DFT results

Crystal	Symmetry	System	Functional	Remark	Result	experiment
trigonal titanium zirconium carbide (Ti2ZrC3)	P-3m1, trigonal	-	optB88-vdW	-	volume per atom 11.2 A^3/atom	-
zinc-blende AlSb	-	+3% uniaxial strain along [110]	PBEsol	-	B0 51 GPa	unstrained AlSb (F-43m): bulk modulus 59.2 GPa
gamma-TiAl	-	-1% uniaxial strain along [110]	RPBE	-	volume per atom 16.5 A^3/atom	-
cubic lutetium titanium nitride (Lu3TiN4)	Pm-3m, cubic	-	PBEsol	-	G_VRH 166.0 GPa; isotropic Young's modulus in the Voigt–Reuss–Hill (VRH) scheme 392.6 GPa; ω_max(Γ) of the simulation cell 541.4 cm⁻¹; enthalpy of mixing ΔH_mix from the Fm-3m end members LuN and TiN 106.2 meV per atom; Voigt-Reuss-Hill Poisson ratio ν_VRH 0.182; aggregate compressional wave velocity VP 6.287 km s⁻¹	-
Li2InGaTe4	I-4	-	PBEsol+D3(BJ)	doubtful: it includes the strain energy of another functional's geometry	enthalpy of mixing ΔH_mix from the I-42d end members LiGaTe2 and LiInTe2 1.132 meV per atom	-
rhombohedral ordered InSe0.5S0.5	R3m, rhombohedral	-	LDA	-	B0 32 GPa	-
wurtzite BN	-	-	GW (G0W0 from PBE)	-	theoretical direct band gap 10.28 eV	BN (hexagonal (layered), P63/mmc): smallest direct gap 6.42 eV (film, 300 K, photocurrent excitation spectroscopy)
Pd2CuAu	P3m1	on the lattice of Pd2CuIn	PBEsol	-	ρ0 × λ (∥ c) 16.31 10⁻¹⁶ Ω m²	-